When a Ge-for-Sb substitution (Ge_Sb) (next to 2 Ga and 2 In) in InGa2AlSb4 (Pmm2, orthorhombic) (doped with 12.5% germanium) is calculated with r²SCAN, the lattice constant a is 4.359 Å, the lattice constant b is 4.332 Å, the lattice constant c is 12.57 Å, the mean distance from the doped site to its 4 nearest neighbours is 2.560 Å and the change in volume per atom is -2.762 %. We ran GGA-PBE on the (100) face of Na2Au3 (Immm, orthorhombic) (9.5 Å slab) and found that its mean distance to the nearest neighbour is 2.842 Å, its distance between the film's outermost nuclei is 7.151 Å and its shortest distance between two atoms is 2.675 Å. When an isolated sheet of alpha-SnSe (Pnma, orthorhombic) (thickness 1 layer) is calculated with rev-vdW-DF2, the electron affinity is 3.54 eV. When SnSe (orthorhombic (GeS-type, Pnma)) is measured, the electron affinity is 4.03 eV ((100) face, photoemission plus optical absorption). We ran GGA-PBE on a neutral Si vacancy in Pb3Si2C (I-4m2) (30-atom cell) and found that its density of states within about 0.4 eV of the Fermi level is 0.274 states/eV per atom. When the (100) face of RuAl2 (I4/mmm, tetragonal) (9.4 Å slab) is calculated with PET-OMAD-S (machine-learned potential), the surface energy is 2.52 J/m². When a neutral Si-on-C antisite (Si_C) (next to 3 Ge and 1 Si) in Si2CGe (R3m, rhombohedral) (32-atom supercell) is calculated with PBE+D3(BJ), the density of states within about 0.4 eV of the Fermi level is 0.150 states/eV per atom. When an I-for-Se substitution (I_Se) (site 1 of 2) in ordered GaSe0.5S0.5 (P3m1, trigonal) (1/8 substitution) is calculated with r²SCAN+D3(BJ) (remark: doubtful: the moment doesn't fit the electron count, so bands are partly filled on this k-mesh), the net spin moment of the cell is 0.778 μB and the largest spin moment on one atom is 0.052 μB. We ran GGA-PBE on rock-salt NiO (remark: not the ground state) and found that its density of states within about 0.4 eV of the Fermi level is 0.646 states/eV per atom, its spin polarisation near the Fermi level is -14.16 % and its largest spin moment on one atom is 1.352 μB. Experiment gives NiO (Fm-3m) an ordered moment of 2 μB (for Ni, bulk). We ran DFT-LDA on a neutral O vacancy (next to 2 Ta and 1 Y) in YScTa2O8 (P2) (24-atom cell, from the pure elements) (remark: doubtful: it includes the strain energy of another functional's geometry) and found that its defect formation energy is 6.73 eV. When an isolated sheet of rhombohedral MoS2 (thickness 1 layer) is calculated with GGA-PBE, the ionization potential is 5.93 eV. In experiments on MoS2 (2H monolayer, P63/mmc), the ionisation energy is 6.02 eV (monolayer, UPS). When AgAl5 (C2/m, monoclinic) is calculated with MACE-MPA-0 (machine-learned potential) (remark: without LO-TO splitting), the top optical phonon is 258 cm⁻¹. We ran GGA-PBE on a neutral Fe vacancy defect (Vac_Fe) in Fe2S3 (R-3c, rhombohedral) (30-atom supercell) (remark: doubtful) and found that its density of states within about 0.4 eV of the Fermi level is 0.747 states/eV per atom, its spin polarisation near the Fermi level is -5.15 %, its net spin moment of the cell is 1.936 μB and its largest spin moment on one atom is 1.008 μB. We ran HSE06@PBE on Cs4SnPb3F12 (Im-3m, cubic) and found that its calculated band gap is 3.12 eV. We ran GGA-PBEsol on Ag3Zn (Pm-3m) and found that its volume is 16.0 Å³ per atom. When AlIn2Ga3As6 (P31m, trigonal) is calculated with GGA-PBEsol, the volume is 24.4 Å³ per atom. We ran DFT-LDA on an isolated sheet of Sb2S3 (Pnma, orthorhombic) (2 monolayers) and found that its electron affinity is 4.34 eV. We ran GGA-PBE on the (010) face of Sn2Sb2Se5 (Cm, monoclinic) (8.9 Å slab) and found that its calculated band gap is 0.19 eV. We ran r²SCAN on the (001) face of rammelsbergite (NiAs2) (3.6 Å slab) and found that its surface energy is 0.98 J/m². We ran DFT-LDA on the (110) face of CaF2-type CoSi2 (7.5 Å slab) and found that its work function is 5.20 eV. Experiment gives CoSi2 (Fm-3m) a work function of 4.4 eV. We ran PBE+D3(BJ) on an isolated sheet of InSbSe3 (R3m, rhombohedral) (thickness 1 layer) and found that its mean distance to the nearest neighbour is 2.771 Å, its height between the outermost atoms is 6.592 Å and its lattice constant a is 4.001 Å. We ran GGA-PBE on the (110) face of zinc-blende Si0.5Ge0.5 (H-passivated thin film, t = 9.9 Å) and found that its distance between the film's outermost nuclei other than H is 7.867 Å and its shortest distance between two atoms other than H is 2.410 Å. When a neutral Se vacancy defect (Vac_Se) in a sheet of PtSe2 (36-atom supercell) is calculated with GGA-PBE (remark: doubtful), the ionization potential is 5.31 eV. When Sb2Sn2O7 (Fd-3m, cubic) is calculated with SevenNet-0 (machine-learned potential), the bulk modulus is 163 GPa. When a Zr-for-Hf substitution (Zr_Hf) in Cu3Au-type HfRh3 (1/8 substitution) is calculated with r²SCAN, the lattice constant a is 3.916 Å, the mean distance from the doped site to its 12 nearest neighbours is 2.780 Å and the change in volume per atom is 0.188 %. When a sheet of 2H-WTe2 (P63/mmc) (2 layers) is calculated with rev-vdW-DF2, the cleavage energy is 0.35 J/m². When the (100) surface of CuVOTe (P4/nmm) (5.4 Å film) is calculated with CHGNet 0.3.0 (machine-learned potential), the surface energy is 0.56 J/m². We ran DFT-LDA on a Zn-for-Ni substitution (Zn_Ni) in TiNiSi2 (Pmmm, orthorhombic) (1/8 substitution) and found that its density of states within about 0.4 eV of the Fermi level is 0.470 states/eV per atom. We ran GGA-PBE on a Cs-for-Ba substitution (Cs_Ba) (site 1 of 2) in BaNbO3 (P63/mmc, hexagonal) (1/6 substitution) and found that its density of states within about 0.4 eV of the Fermi level is 0.244 states/eV per atom. We ran DFT-LDA on rock-salt HfN and found that its density of states within about 0.4 eV of the Fermi level is 0.293 states/eV per atom. When the (001) face of wulfenite (PbMoO4) (9.0 Å slab) is calculated with HSE06@PBE, the calculated smallest direct gap is 3.921 eV. We ran revPBE+D3 on a neutral O vacancy (next to 1 Cu and 3 Ga) in Cu2InGaO4 (P-3m1) (32-atom cell, from the pure elements) (remark: doubtful: it includes the strain energy of another functional's geometry) and found that its defect formation energy is 3.92 eV. When a sheet of HfSSe (C2/m) (1 layer) is calculated with r²SCAN+D3(BJ), the energy of formation is -1.65 eV per atom.